BiNbLi₂O₆ (R3, No. 146), +3.6% isotropic strain within the (0001) plane | PBEsol | calculated direct band gap: 1.379 eV
2H-SnS₂ (P3̄m1, No. 164) | PBE+D3(BJ) | calculated direct band gap: 1.737 eV; vs observed: smallest direct gap 2.88 eV (CdI2 type, single crystal, forbidden direct transitions, optical absorption)
ordered Ga₁.₅Al₀.₅O₃ (Cm, No. 8), -2.25% isotropic strain within the (010) plane | HSE06@PBE | calculated direct band gap: 4.817 eV; vs observed: Ga1.5Al0.5O3 (alloy, monoclinic beta, C2/m): band gap 5.15 eV (film, XPS energy loss onset)
ordered Mg₀.₅Cd₀.₅Te (P4̄m2, No. 115) | LDA | calculated direct band gap: 1.118 eV
AlGa₂P₃ (C222, No. 21), +3% biaxial (010) strain at constant perpendicular cell length | r2SCAN | calculated direct band gap: 1.841 eV
wurtzite AlAs (P6₃mc, No. 186), -1% isotropic strain within the (101̄0) plane | PBEsol | calculated direct band gap: 1.617 eV; vs observed: unstrained AlAs (phase not stated): smallest direct gap 3.1 eV (2 K)
Ba2ZrPbO6 (Fm-3m), -0.75% biaxial strain in the (111) plane | PBE0@PBE | calculated direct band gap: 4.812 eV
Li₂S (Fm3̄m, No. 225), lattice fixed to that of Li₂Se | HSE06@PBE | calculated direct band gap: 4.608 eV
Sn₅PbBa₄O₁₅ (P4/mmm, No. 123) | PBE0@PBE | calculated direct band gap: 3.762 eV
ordered Hg₀.₂₅Zn₀.₇₅S (Cm, No. 8) | TASK | calculated direct band gap: 2.368 eV
cubic SnRb₂I₆, +2.4% biaxial (001) strain at constant perpendicular cell length | PBE+D3(BJ) | calculated direct band gap: 0.248 eV
Ge₂SnSiO₈ (Immm, No. 71), -2.4% biaxial (010) strain at constant perpendicular cell length | PBEsol | calculated direct band gap: 2.535 eV
K2TaNbO6 (Fm-3m) | PBEsol | calculated direct band gap: 1.768 eV
ordered Si₀.₅Ge₀.₅ (P6̄m2, No. 187) | LDA | calculated direct band gap: 0.643 eV
rutile TiO₂ (P4₂/mnm, No. 136) | PW91 | calculated direct band gap: 1.837 eV; vs observed: smallest direct gap 3.2 eV (rutile)
ordered Sn₀.₅Ge₀.₅O₂ (Cmmm, No. 65), [100], [001] shear strain component = +2.25% | GW (G₀W₀@PBE) | calculated direct band gap: 2.656 eV
w-BN (P6₃mc, No. 186) | PBE0 | calculated direct band gap: 10.82 eV; vs observed: BN (hexagonal (layered), P63/mmc): smallest direct gap 6.42 eV (film, 300 K, photocurrent excitation spectroscopy)
Mo4SSe7 (P3m1), +1.6% biaxial strain in the (0001) plane | HSE06@PBE | calculated direct band gap: 1.402 eV
Cd₃SeTe₂ (Imm2, No. 44), -0.75% isotropic strain within the (010) plane | HSE06@PBE | calculated direct band gap: 1.199 eV
Mg₂GeSiO₆ (R3, No. 146), [112̄0], [0001] shear strain component = +3% | PBEsol | calculated direct band gap: 4.364 eV
Bi₂CaO₄ (Fd3̄m, No. 227) | PBE | calculated direct band gap: 1.801 eV
InGaAlN3 (P3m1), -1.5% biaxial strain in the (0001) plane | PBE | calculated direct band gap: 0.704 eV
wurtzite-stannite Cu₂MgSiSe₄ | revTPSS | calculated direct band gap: 1.092 eV
HfZrPb₂O₆ (P4mm, No. 99) | PBE | calculated direct band gap: 2.675 eV